{"formula": "RuPd2NiSi2", "sg": "P3m1", "xc": "PET-OMat-S (machine-learned potential)", "remark": "without LO-TO splitting", "top zone-centre optical mode [1/cm]": 356}
{"formula": "Li2Mg4PtNi", "sg": "R-3m", "xc": "PET-OMat-S (machine-learned potential)", "C44 [GPa]": 27.40}
{"formula": "TaNbO5", "sg": "Pmc21", "case": "-4.5% uniaxial strain along [100], other dimensions held", "xc": "r²SCAN", "directionally averaged hole effective mass (harmonic mean) [m0]": 1.615}
{"formula": "ReSSe", "sg": "P-6m2", "xc": "GGA-PBEsol", "remark": "doubtful: it includes the strain energy of another functional's geometry", "heat of formation [eV per atom]": -0.23}
{"formula": "alpha-BiFeO3", "case": "ε_biax = +2.25% in the (0001) plane, all other strains zero", "observed": "BiFeO3 (perovskite): saturation moment per atom = 0.01 μB (in a saturating field, 5 K, weak ferromagnetism of canted antiferromagnet, epitaxial film, SQUID magnetometry)", "xc": "HSE", "magnetic moment per atom [μB/atom]": 0.00}
{"formula": "fluorite-type PtGa2", "xc": "optB88-vdW", "heat of formation [eV per atom]": -0.55}
{"formula": "CuSiSb2", "sg": "P4/mmm", "xc": "rev-vdW-DF2", "mean density of states in a window of roughly ±0.2 eV centred on EF [states/eV per atom]": 0.500}
{"formula": "R-Nb2O5", "case": "biaxially strained by -1% in the (001) plane", "observed": "unstrained Nb2O5 (C2/m): volume = 14.64 Å³/atom (diffraction)", "xc": "LDA", "volume per atom [Å^3/atom]": 13.4}
{"formula": "GaY5N6", "sg": "Amm2", "xc": "HSE06@PBE", "computed Eg^dir [eV]": 1.626}
{"formula": "SnWO5", "sg": "Pmc2_1", "case": "ε = +2% along [001], all other strain components zero", "xc": "HSE06@PBE", "computed Eg^dir [eV]": 3.655}
{"formula": "IrCo2Ni", "sg": "P4/mmm", "xc": "GGA-PBE", "remark": "without LO-TO splitting", "top zone-centre optical mode [1/cm]": 240}
{"formula": "defect chalcopyrite ZnIn2Se4", "observed": "smallest direct gap = 1.82 eV (thiogallate, 300 K, optical)", "xc": "PBE+D3(BJ)", "computed Eg^dir [eV]": 0.969}
{"formula": "Ir3NiGe2Si2", "sg": "Pm", "xc": "GGA-PBEsol", "mean density of states in a window of roughly ±0.2 eV centred on EF [states/eV per atom]": 0.274}
{"formula": "Ba2ZrSnO6", "sg": "P4/mmm", "case": "-2% uniaxial strain along [001]", "xc": "rigid-ion Morse (force field)", "E(ε) − E(0) [meV per atom]": 5.385, "uniaxial stress σ (positive in tension) [GPa]": -6.155}
{"formula": "HfZr2O6", "sg": "Immm", "case": "under 12 GPa pressure", "xc": "GGA-PBEsol", "volume per atom [Å^3/atom]": 10.3}
{"formula": "Sc3In2N5", "sg": "R-3m", "xc": "GGA-PBEsol", "computed VBM–CBM gap [eV]": 1.12}
{"formula": "NaCoCrO4", "sg": "Pmmn", "xc": "PBE+U", "lattice parameter a [Å]": 5.725, "b lattice parameter [Å]": 11.30, "unit cell dimension c [Å]": 4.964}
{"formula": "Co5Ag6Ir", "sg": "P3m1", "xc": "GGA-PBE", "mass density [g/cm3]": 10.64, "average nearest-neighbor distance [Å]": 2.624, "lattice parameter a [Å]": 2.738, "unit cell dimension c [Å]": 27.26, "average of the 12 shortest interatomic distances from the Ir site [Å]": 2.825}
{"formula": "CsCl-type TiNi", "xc": "GGA-PBEsol", "remark": "without LO-TO splitting", "top zone-centre optical mode [1/cm]": 214}
{"formula": "MgSc2Ga2", "sg": "P4/mbm", "observed": "volume = 20.07 Å³/atom (293 K, diffraction)", "xc": "GGA-PBEsol", "volume per atom [Å^3/atom]": 19.4}
{"formula": "ThAu2Ge2", "sg": "P4/nmm", "xc": "SevenNet-0 (machine-learned potential)", "remark": "doubtful: it relaxed to a cell whose proportions differ from the given one's by over 8%; without LO-TO splitting", "top zone-centre optical mode [1/cm]": 244}
{"formula": "Cd5Se3Te2", "sg": "Imm2", "case": "+3.38% shear deformation between [100] and [001]", "observed": "CdSe0.6Te0.4 (hexagonal, P63mc): band gap = 1.55 eV (film, optical absorption)", "xc": "PBE0@PBE", "computed Eg^dir [eV]": 1.530}
{"formula": "VMn2Si", "sg": "Fm-3m", "xc": "GGA-PBEsol", "computed VBM–CBM gap [eV]": 0.00}
{"formula": "TiSiO4", "sg": "Cmmm", "case": "biaxially strained by +0.75% in the (001) plane", "xc": "GGA-PBEsol", "volume per atom [Å^3/atom]": 9.2}